{"formula": "monoclinic AgCuPuO₅", "sg": "C2/c", "xc": "r2SCAN+U", "V/N [Å3/atom]": 14}
{"formula": "tetragonal Ti₃Ni₂Ru", "sg": "P4/mmm", "xc": "r²SCAN", "ρλ along the worst axis [×10⁻¹⁶ Ω m²]": 33.5}
{"formula": "orthorhombic K₂AgVS₄", "sg": "Fddd", "xc": "r2SCAN+rVV10", "formation energy per atom [eV atom⁻¹]": -1.1}
{"formula": "triclinic C₁₄H₁₂Br₄", "sg": "P1̄", "xc": "r2SCAN+rVV10", "electron density-of-states effective mass [m0]": 1.2, "Nc at 300 K [cm^-3]": 3.2e+19, "energy separation to the next conduction band [eV]": 0.54, "mh [m0]": 2.1, "density of states effective mass of holes [m0]": 2.9, "effective density of states in the valence band at 300 K [cm^-3]": 1.3e+20}
{"formula": "monoclinic LiUO₂(BO₃)", "sg": "P2₁/c", "xc": "r2SCAN + SOC", "spin splitting ΔEVB [meV]": 0.00, "k-linear spin-splitting coefficient of the valence band [eV Å]": 0.00, "conduction band spin-splitting energy [meV]": 0.00, "spin-splitting parameter α of the conduction band [eV Å]": 0.00}
{"formula": "monoclinic K₃Ba₂UO₆", "sg": "C2/m", "xc": "r2SCAN+U shifted to the HSE06 gap", "n(589 nm, E ⊥ ab)": 1.81, "refractive index na at 589 nm": 1.87, "RI at 589 nm (along b)": 1.88}
{"formula": "tetragonal Zr₅Ru₄Ga", "sg": "P4/mmm", "xc": "r²SCAN", "electric field gradient (EFG) Vzz at gallium nuclei [×10²¹ V/m²]": -1.73, "asymmetry parameter of the electric field gradient at Ga": 0.00, "magnitude of the Ga quadrupole coupling constant [MHz]": 7.14, "highest ν_NQR(Ga) [MHz]": 3.57}
{"formula": "monoclinic AuAsF₆", "sg": "C2/c", "xc": "r²SCAN", "2p-projected electron count per F site in the occupied bands": 5.5, "band center ε_2p − E_VBM of occupied F states [eV]": -4.70}
{"formula": "monoclinic ReGe₂", "sg": "C2/m", "xc": "r²SCAN", "ρλ along the worst axis [×10⁻¹⁶ Ω m²]": 60.0}
{"formula": "hexagonal Y₃Sc₂Sb₃", "sg": "P6₃/mcm", "xc": "r2SCAN+rVV10", "magnetic moment per atom [μB per atom]": 0.2}
{"formula": "orthorhombic germanium dioxide", "sg": "Pbcn", "xc": "r²SCAN", "computed Eg (direct) [eV]": 2.79, "lab value": "GeO2 (rutile, P42/mnm): band gap 4.68 eV (10 K, optical absorption)"}
{"formula": "monoclinic CsRbTl₂F₄", "sg": "P2/m", "xc": "r²SCAN", "Tl–F nearest-neighbor distance [Å]": 2.78, "Rb–F nearest-neighbor distance [Å]": 2.85, "Cs–F nearest-neighbor distance [Å]": 2.92}